Calculated properties

Formula  Space group  Case  Functional  Remark  Calculated E_g^dir [eV]  lab value
β-Si3N4(0001)  -  d_slab = 5.8 Å  optB88-vdW  -  2.292  bulk Si3N4 (Fd-3m): band gap = 5.05 eV
CsNa2BO3  Pmmn  -  GGA-PBE  -  3.387  -
MoSeTe  P-3m1  atomically thin sheet, 1-layer-thick film  r²SCAN  -  1.480  -
SnGeSe2  P2_1/m  atomically thin sheet, N = 2 layers  HSE06@PBE  -  1.504  -
InAlO3  R3c  -  vdW-DF  -  2.631  -
Li3Bi(10-10)  P6_3/mmc  d_slab = 8.3 Å  GLLB-SC  -  0.630  -
SnGe4SeTe4(11-20)  R3m  d_slab = 8.4 Å  GGA-PBEsol  -  0.624  -
Bi2Te3  R-3m  atomically thin sheet, 1-layer-thick film  HSEsol  -  1.752  bulk Bi2Te3 (R-3m): smallest direct gap = 0.18 eV
MoSSe  Pnma  atomically thin sheet, N = 4 layers  rVV10  -  1.325  -
AlBN2(11-20)  P3m1  d_slab = 5.7 Å  PBEsol+D3(BJ)  -  2.432  -
BiSbSeTe2  Pm  atomically thin sheet, 1-layer-thick film  LDA  -  1.020  -
wurtzite AlN  P6_3mc  -  HSE  -  5.343  band gap = 6.0 eV (hexagonal)
Mg2CdZnO4(110)  P4mm  d_slab = 11.0 Å  PBE0@PBE  -  4.049  -
Ga2TeSe  Cm  atomically thin sheet, N = 2 layers  HSE06@PBE  -  1.945  GaTe0.5Se0.5 (alloy, monoclinic, C2/m): band gap = 1.8 eV (nanostructure, photoluminescence)
BiSbTe3  P2/m  -  PBE+D3(BJ)  doubtful: the gap is so narrow that the bands may be crossed or inverted  0.045  -
K5Cl3Br2  R-3m  -  PBE+D3  -  4.710  -
TeO2  P43212  (001) surface, 7.4 Å film  HSE06@PBE  -  4.495  bulk TeO2 (alpha-TeO2 (paratellurite), P41212): smallest direct gap = 3.79 eV (powder, diffuse reflectance spectroscopy)
WMoO6  Pmc2_1  -  HSE06@PBE  -  3.979  -
sphalerite ZnTe(110)  -  d_slab = 6.6 Å  PBE0@PBE  -  3.295  bulk ZnTe (F-43m): band gap = 2.28 eV (298 K)
Pb2SSe  R-3m  -  HSE06@PBE  -  0.577  PbS0.5Se0.5 (alloy, Fm-3m): band gap = 0.33 eV (300 K)
θ-Al2O3(100)  -  d_slab = 5.7 Å  PBE+D3  -  4.286  bulk Al2O3 (α, R-3c): band gap = 8.8 eV (direct)
WMoTe4  Pmmn  atomically thin sheet, N = 4 layers  rVV10  -  0.895  -
GaTeCl  Pnnm  atomically thin sheet, N = 3 layers  HSE06+D3(BJ)-ATM  -  3.259  -
rhombohedral Sb2Te3  -  atomically thin sheet, N = 3 layers  LDA  -  0.319  -
K6Cl5Br  P2/m  (110) surface, 3.9 Å film  HSE  -  4.877  -
TiO2(010)  Pnma  d_slab = 5.7 Å  HSE03  -  4.685  bulk TiO2 (anatase, I41/amd): smallest direct gap = 3.5 eV
MgZnTe2(110)  Pmc2_1  d_slab = 3.9 Å  HSE06@PBE  -  3.219  -
CuPt-ordered In2AsSb(11-20)  -  d_slab = 6.7 Å  GGA-PBEsol  -  0.522  InAs0.50Sb0.50 (alloy, zinc blende, F-43m): band gap = 0.11 eV (film, 5 K, magneto-infrared transmission)
InP  -  thin (110)-oriented layer, ≈12 Å thick, P → Sb substitution at the outermost P sites  GGA-PBE  -  0.530  -
MgSiO3  -  thin (100)-oriented layer, around 10 Å in thickness, indices relative to the ordered structure's axes, outermost Si exchanged for Sn  vdW-DF2  -  2.340  -
CsI3(010)  Pnma  d_slab = 6.8 Å  GGA-PBEsol  -  1.975  bulk CsI3 (Pnma): band gap = 1.79 eV (single crystal)
AuYS2  P3m1  (11-20) surface, 4.4 Å film  revPBE  doubtful: the cells may differ in a second way, such as a distortion that only some of them made, so their differences needn't come from the stated change  1.724  -